{"formula": "Ni3CoSi8", "sg": "Pm-3m", "case": "neutral nickel vacancy, periodic cell with 24 atoms", "xc": "DFT (PBE)", "average outward displacement of the defect's nearest neighbors [Å]": -0.049, "maximum atomic displacement in the host lattice [Å]": 0.268}
{"formula": "CuAl", "sg": "R-3m", "case": "(10-11) surface, film thickness 7.2 Å", "xc": "EAM (force field)", "specific surface energy [J/m2]": 1.31}
{"formula": "TiWO4", "sg": "Cmmm", "case": "(010) surface, film thickness 13.7 Å", "xc": "r2SCAN meta-GGA", "average DOS within approximately ±0.2 eV of the Fermi level [states/eV per atom]": 0.657}
{"formula": "WSe2", "case": "ultrathin sheet", "xc": "DFT (PBE)", "computed width of the largest electronic gap close to E_F [eV]": 1.697, "computed HOMO-LUMO energy gap ΔE_HL [eV]": 1.697}
{"formula": "MgTe", "case": "film with its surfaces parallel to the (110) planes, roughly 12 Å in thickness, outermost Te sites occupied by S", "xc": "PW91", "computed smallest valence-to-conduction band gap at the same k-point [eV]": 0.688}
{"formula": "Pb2SiGeO6", "sg": "Cm", "xc": "DFT-LDA", "volumetric mass density [g/cm3]": 7.278, "average distance from each atom to its closest neighbor [Å]": 1.865, "a-axis length [Å]": 13.90, "unit-cell edge length b [Å]": 2.856, "unit-cell edge length c [Å]": 7.146, "∠(a, c) of the conventional cell [°]": 100.5}
{"formula": "rock-salt PbTe", "sg": "Fm-3m", "xc": "DFT (PBE)", "a-axis length [Å]": 6.560, "expt.": "a = 6.462 Å (298 K)"}
{"formula": "H2CoO2", "sg": "P-3m1", "case": "ultrathin sheet, 2 monolayers", "xc": "rev-vdW-DF2", "work function φ [eV]": 2.24}
{"formula": "MoW2Se3Te3", "sg": "Cm", "xc": "DFT-LDA", "remark": "doubtful: it includes the strain energy of another functional's geometry", "formation energy per atom [eV per atom]": -0.37}
{"formula": "Al2NP", "sg": "P3m1", "case": "(11-20) surface, 6.9 Å film", "xc": "PBE+D3(BJ)", "specific surface energy [J/m2]": 0.78}
{"formula": "bcc In", "xc": "DFT-LDA", "V/N [Å³ per atom]": 24.9, "expt.": "In (I4/mmm): volume 26.02 Å³/atom (diffraction)"}
{"formula": "AlCo2Ta", "sg": "P4/mmm", "case": "(110) surface, film thickness 5.9 Å", "xc": "r2SCAN meta-GGA", "work function φ [eV]": 4.55}
{"formula": "MoTi", "sg": "C2/m", "case": "(110) surface, film thickness 3.9 Å", "xc": "PET-OMat-S (machine-learned potential)", "specific surface energy [J/m2]": 2.15}
{"formula": "AgTi2", "sg": "I4/mmm", "case": "(001) surface, film thickness 11.9 Å", "xc": "r²SCAN+rVV10", "work function φ [eV]": 4.07}
{"formula": "NiCo2SiGe", "sg": "P3m1", "xc": "DFT (PBE)", "remark": "doubtful: it includes the strain energy of another functional's geometry", "formation energy per atom [eV per atom]": -0.30}
{"formula": "PtSnS2Se2", "sg": "C2/m", "case": "ultrathin sheet, 2 monolayers", "xc": "DFT-LDA", "electron affinity (EA) [eV]": 5.23}
{"formula": "Sc5YN6", "sg": "C2/m", "xc": "PET-OMAD-S (machine-learned potential)", "formation energy per atom [eV per atom]": -2.03}
{"formula": "TiFeSb", "sg": "F-43m", "case": "(110) surface, 10.4 Å film", "xc": "MACE-MPA-0 (machine-learned potential)", "specific surface energy [J/m2]": 1.38}
{"formula": "CuNiSe2S2", "sg": "P2/m", "case": "(110) surface, film thickness 8.7 Å", "xc": "DFT (PBEsol)", "average DOS within approximately ±0.2 eV of the Fermi level [states/eV per atom]": 0.584}
{"formula": "Hf2TeSeS2", "case": "ultrathin sheet", "xc": "MACE-MPA-0 (machine-learned potential)", "formation energy per atom [eV per atom]": -1.35}
{"formula": "CdMgSSe", "sg": "P3m1", "case": "(11-20) surface, film thickness 12.5 Å", "xc": "RPBE+D3", "remark": "doubtful: it includes the strain energy of another functional's geometry", "specific surface energy [J/m2]": 0.51}
{"formula": "TiZrSr2O6", "sg": "Fm-3m", "xc": "DFT (PBE)", "average ε_∞": 5.311, "orientationally averaged refractive index in the long-wavelength limit": 2.305, "n_e − n_o": 0.000}
{"formula": "In3Pd2", "sg": "P-3m1", "xc": "DFT (PBE)", "average DOS within approximately ±0.2 eV of the Fermi level [states/eV per atom]": 0.316}
{"formula": "Co3RuGeSi3", "sg": "R3", "xc": "DFT (PBE)", "average DOS within approximately ±0.4 eV of the Fermi level [states/eV per atom]": 0.530, "spin polarisation in the vicinity of the Fermi level [%]": -28.46, "largest local magnetic moment (spin contribution) [Bohr magnetons]": 0.316}
{"formula": "SnF2", "sg": "P41212", "case": "(001) surface, 10.6 Å film", "xc": "DFT-LDA", "ionization potential [eV]": 5.42}
{"formula": "LaCu2Si2", "sg": "I4/mmm", "xc": "DFT (PBEsol)", "formation energy per atom [eV per atom]": -0.64}
{"formula": "Ga2PAs", "sg": "Pmc21", "case": "(110) surface, film thickness 3.4 Å", "xc": "RPBE", "remark": "doubtful: it includes the strain energy of another functional's geometry", "specific surface energy [J/m2]": 0.37}
{"formula": "ZnGeCS", "sg": "I212121", "case": "substitutional iodine on the sulfur site, 1/8 substitution", "xc": "DFT-LDA", "remark": "doubtful: it includes the strain energy of another functional's geometry", "substitution energy [eV]": 2.12}
{"formula": "SiC", "sg": "P63/mmc", "xc": "MACE-MPA-0 (machine-learned potential)", "V/N [Å³ per atom]": 9.1, "expt.": "SiC (24-layer polytype, R3m): volume 10.37 Å³/atom (diffraction)"}
{"formula": "Si3C", "sg": "Imm2", "case": "substitutional boron on the silicon site (site 1 of 3), doped with 8.33% boron", "xc": "r²SCAN+D3(BJ)-ATM", "average DOS within approximately ±0.4 eV of the Fermi level [states/eV per atom]": 0.089}
{"formula": "AlGaIn2N4", "sg": "P3m1", "case": "substitutional tin on the aluminum site, 1/4 substitution", "xc": "DFT (PBEsol)", "substitution energy [eV]": 3.18}
{"formula": "MnP-type PtGe", "xc": "r²SCAN+SOC", "remark": "doubtful: it includes the strain energy of another functional's geometry", "formation energy per atom [eV per atom]": -0.43, "expt.": "formation enthalpy -90.79 kJ/mol, or -0.4705 eV/atom (direct synthesis calorimetry)"}